Calculated properties

Calculations on CuV2Se4 in Fd-3m with PBE yield a formation energy of -0.56 eV per atom.

With r2SCAN, we obtain for NaO₅SiV in #15 a formation energy of -2.58 eV per atom.

With r2SCAN, we obtain for InNaSn in #216 a formation energy of -0.24 eV per atom.

With r2SCAN+U, we obtain for CoLi₂O₄Ra in #121 a formation energy of -1.86 eV per atom.

Calculations on Au₂HgSSe in #8 with r2SCAN+rVV10 yield a formation energy of -0.12 eV per atom.

Calculations on HeO₂Si in #155 with PBE0 yield a formation energy of -2.19 eV per atom.

With r2SCAN, we obtain for MnAuZn in Pnma a formation energy of -0.24 eV per atom.

Calculations on (C₄H₆O₂)(Br₂) in #14 with r2SCAN+D4 yield a formation energy of -0.30 eV per atom.

Calculations on TiBe in Pm-3m with PBE yield a formation energy of -0.14 eV per atom.

Calculations on Ge₂Sb₄Te₅ in #166 with PBE yield a formation energy of -0.08 eV per atom.

With r2SCAN, we obtain for Bi2Si2O7 in P-1 a formation energy of -2.26 eV per atom.

Calculations on BaRhPdAs2 in I4/mmm with r2SCAN yield a formation energy of -0.89 eV per atom.

With r2SCAN, we obtain for GeMn₃N in #221 a formation energy of -0.37 eV per atom.

With PBE, we obtain for LaScSb in I4/mmm a formation energy of -0.89 eV per atom.

With r2SCAN+rVV10, we obtain for GaSBr in P3m1 a formation energy of -0.86 eV per atom.

With r2SCAN+D4, we obtain for MoN₄Si₂ in #194 a formation energy of -1.17 eV per atom.

When FeGa3 (P42/mnm) is measured, the formation enthalpy is -99.2 kJ/mol (powder, 298 K, direct synthesis calorimetry). Calculations on FeGa₃ in #136 with r2SCAN yield a formation energy of -0.10 eV per atom.

Calculations on TlV2NSe2 in P4/mmm with r2SCAN yield a formation energy of -0.91 eV per atom.

Calculations on RbIrF6 in R-3m with r2SCAN yield a formation energy of -2.15 eV per atom.

Calculations on MnO₆Sr₂Zr in #225 with r2SCAN yield a formation energy of -3.11 eV per atom.

As measured, Ir2S3 (Pbcn) has a formation enthalpy of -56 kcal/mol (298 K). Calculations on Ir2S3 in Pbcn (no spin) with r2SCAN yield a formation energy of -0.51 eV per atom.

Calculations on AlBNiO₄ in #62 with r2SCAN+U yield a formation energy of -2.55 eV per atom.

Calculations on Si₂Tc in #139 with r2SCAN yield a formation energy of -0.35 eV per atom.

Calculations on Ba2ZnSe2F2 in P-4m2 with r2SCANh yield a formation energy of -2.75 eV per atom.